Computed values

* In₅AlSb₆ (P3m1, #156): r²SCAN formation energy -0.24 eV per atom
* Eu2Sc2CAs2 (P-6m2): r²SCAN largest spin moment on one atom 6.459 μB
* Ni₂Au₂In₃Sn₃ (P3m1, #156), (101̄0) biaxial strain, ε = +1.6%: rSCAN density of states within about 0.2 eV of the Fermi level 0.316 states/eV per atom
* ZrNb₂MoN₄ (P3̄m1, #164): GGA-PBEsol elastic constant C33 713.0 GPa, elastic constant C44 235.5 GPa, Poisson's ratio (Hill average) 0.245, longitudinal speed of sound in a polycrystal 8.316 km/s, transverse speed of sound in a polycrystal 4.834 km/s, elastic Debye temperature 723.5 K
* SnSi4C3Ge2 (R3m), at 8 GPa: LDA density of states within about 0.2 eV of the Fermi level 0.168 states/eV per atom
* Ga2TeSe (R3m), -2.4% biaxial strain in the (0001) plane: HSE06@PBE calculated smallest direct gap 1.609 eV; vs observed: GaTe0.5Se0.5 (alloy, monoclinic, C2/m): band gap = 1.8 eV (nanostructure, photoluminescence)
* Ta₂N (P3̄m1, #164): GGA-PBEsol density of states within about 0.2 eV of the Fermi level 0.368 states/eV per atom, mean Fermi velocity 6.741 10⁵ m/s
* WMoS₃Se (P3m1, #156), (0001) biaxial strain, ε = -4.5%: PBE+D3(BJ) energy relative to the unstrained cell 68.67 meV/atom, mean in-plane stress, positive in tension -14.76 GPa
* AlVO₄ (I4̄m2, #119), ε_biax = +1% in the (100) plane, all other strains zero: GGA-PBE mean distance to the nearest neighbour 1.888 Å, shortest distance from V to its first shell of neighbours 1.874 Å, longest distance from V to its first shell of neighbours 1.902 Å
* CuSc₂PbO₆ (P6̄m2, #187): MACE-MPA-0 (machine-learned potential) formation energy -2.11 eV per atom
* hcp Ni, (0001) biaxial strain, ε = +3%: GGA-PBE density of states within about 0.2 eV of the Fermi level 2.077 states/eV per atom, spin polarisation near the Fermi level -83.64 %, largest spin moment on one atom 0.694 μB; vs observed: unstrained Ni (Fm-3m): ordered moment = 0.62 μB (for Ni, neutron scattering)
* Au4InP (F-43m): WC (remark: doubtful) density of states within about 0.2 eV of the Fermi level 0.390 states/eV per atom
* InAlPSb (Pmm2, #25), (001) biaxial strain, ε = -1%: HSE calculated band gap 0.73 eV
* Ga₂SeTe₂, 2D sheet: PET-OMat-S (machine-learned potential) lowest optical phonon at the zone centre (negative if imaginary) -90.99 cm⁻¹
* Y2HfSiO7 (Cm), +1% uniaxial strain along [001], other dimensions held: GGA-PBE electron effective mass 0.49 electron masses
* Fe₃Ga₃N₄Cl₄ (Imm2, #44): GGA-PBE density of states within about 0.4 eV of the Fermi level 0.441 states/eV per atom, spin polarisation near the Fermi level -19.24 %, largest spin moment on one atom 3.272 μB